{"compound": "B1 Ga1 P2", "space_group": "P3m1, No. 156", "method": "DFT (PBE)", "lattice constant a [Å]": 3.524, "c lattice constant [Å]": 5.958, "theoretical density [g cm⁻³]": 3.691, "avg. NN distance rNN [Å]": 2.090}
{"compound": "Al1 B1 N1 Sb1", "space_group": "Cm, No. 8", "system": "-2.25% uniaxial strain along [010]", "method": "SevenNet-0 (machine-learned potential)", "E_strain [meV atom⁻¹]": 3.538, "uniaxial stress σ (positive in tension) [GPa]": -3.122}
{"compound": "1T-TaS₂", "system": "at 2 GPa", "method": "PBE+D3(BJ)", "density of states N(E) averaged over approximately EF ± 0.2 eV [states/eV per atom]": 0.446, "average Fermi velocity [10⁵ m/s]": 5.826, "ħω_p (directional average) [eV]": 5.002, "intraband plasma energy for polarisation parallel to the basal plane [eV]": 5.757, "c-axis Drude plasma frequency [eV]": 2.960, "bulk resistivity × MFP, directional mean [10⁻¹⁶ Ω m²]": 12.39, "observed": "TaS2 (P63/mmc): plasma energy = 2.98 eV (roughly, in the basal plane, from the integrated optical conductivity, on a single crystal); TaS2 (P63/mmc) at ambient pressure: plasma energy = 2.98 eV (single crystal, in the basal plane, in-plane reflectivity)"}
{"compound": "Ge1 O4 Si1", "space_group": "P2₁/c, No. 14", "method": "HSE06@PBE", "calculated band gap [eV]": 4.96}